Q: What does DFT-PBE give for silicon dioxide (No. 15) (uniaxially strained by -1.5% along [001])?
A: The longest distance from O to its first shell of neighbours is 1.628 Å.

Q: What does MEAM (force field) give for MnFeCo3Ni3 (R-3m)?
A: The volume is 11.2 Å³ per atom.

Task: estimate the CHGNet 0.3.0 (machine-learned potential) result for Bi₂TlAlO₆ (No. 123).
Answer: volume 13.5 Å³ per atom

Q: What does DFT-r2SCAN give for RuCo₂NiSi₈ (No. 8) (under +6.75% shear between [001] and [010])?
A: The density of states within about 0.4 eV of the Fermi level is 0.324 states/eV per atom and the shear stress is 4.735 GPa.

Task: estimate the LDA+U result for Cu2ZrWO6 (R-3).
Answer: calculated band gap 0.96 eV

Q: What does DFT-PBEsol give for ScLuAl₂O₆ (No. 164) (remark: without LO-TO splitting)?
A: The top optical phonon is 802 cm⁻¹.

Q: What does DFT-PBEsol give for NbMnB4 (Pmmm) (+3% uniaxial strain along [010])?
A: The density of states within about 0.4 eV of the Fermi level is 0.418 states/eV per atom, the largest spin moment on one atom is 2.095 μB, the energy relative to the unstrained cell is 8.756 meV/atom and the uniaxial stress, positive in tension is 10.67 GPa.

Q: What does SevenNet-0+D3(BJ) (machine-learned potential) give for ordered Al₀.₅In₁.₅O₃ (No. 146)?
A: The bulk modulus is 166 GPa.

Q: What does r2SCAN+D4 give for ordered In₀.₇₅Ga₀.₂₅Se (No. 156) ((0001)-plane biaxial strain: +2%)?
A: The mean electron mass is 0.08 electron masses.

Q: What does DFT-PBEsol give for PtSnWSe₆ (No. 156) (under 2 GPa) (remark: doubtful)?
A: The density of states within about 0.2 eV of the Fermi level is 0.200 states/eV per atom.

Q: What does DFT (LDA) give for bismuth(I) iodide (No. 221) (remark: doubtful)?
A: The density of states within about 0.2 eV of the Fermi level is 0.744 states/eV per atom.

Q: What does r2SCAN+D3(BJ) give for wurtzite cadmium(II) telluride (No. 186)?
A: The volume is 34.4 Å³ per atom.
In experiments on CdTe (F-43m), the volume is 34.01 Å³/atom (diffraction).